First-principles data

body-centered cubic V, input structure in space group R3̄m
functional: PET-OMAD-S (machine-learned potential)
volume: 12.9 Å³ per atom
measured: volume = 13.72 Å³/atom (diffraction)

PtSiGe [Pmn21]
functional: GGA-PBEsol
density of states within about 0.2 eV of the Fermi level: 0.363 states/eV per atom

intermetallic AlCu₃ [Pmmm]
functional: LDA
volume: 11.6 Å³ per atom

VBr2 [P-3m1]
functional: rVV10
highest zone-centre vibration of the computed cell: 244.2 cm⁻¹
largest spin moment on one atom: 2.686 μB

sodium indium oxide (NaInO₂) [R3̄m]
functional: LDA
volume: 11.9 Å³ per atom

InGa₂BSb₃P [Cm], lattice parameters set to InGa₂BAs₃P values
functional: HSE
calculated band gap: 0.00 eV

intermetallic Hf₂ZrRh [P4/mmm]
functional: rMGGAC
remark: doubtful
mean Fermi velocity: 3.019 10⁵ m/s

MgCd₃S₃Se [Cm]
functional: PET-OMAD-S (machine-learned potential)
transverse speed of sound in a polycrystal: 1.873 km/s
elastic Debye temperature: 215.0 K

radium platinum bromide (RaPtBr₆) [R3̄m]
functional: GGA-PBEsol
remark: without LO-TO splitting
top optical phonon: 219 cm⁻¹

Ca2Pd3Cu [R-3m]
functional: WC
density of states within about 0.2 eV of the Fermi level: 0.408 states/eV per atom

SrZn3Si [I4mm]
functional: BLYP
volume: 20.8 Å³ per atom

TiSi2O6 [P-31m]
functional: r²SCAN
volume: 8.6 Å³ per atom

magnesium cadmium fluoride (MgCd₂F₆) [P3̄1m]
functional: GGA-PBEsol
elastic Debye temperature: 348.9 K

strontium scandium tantalum oxide (Sr₂ScTaO₆) [R3̄]
functional: LDA
mean electronic relative permittivity: 4.762
long-wavelength refractive index (mean over directions): 2.182
birefringence (extraordinary less ordinary index): -0.019

Ba2Cu3Ag [Cm]
functional: HSEsol
volume: 25.7 Å³ per atom

platinum gallium silicide (Pt₂GaSi) [P4/mmm]
functional: GGA-PBEsol
calculated band gap: 0.00 eV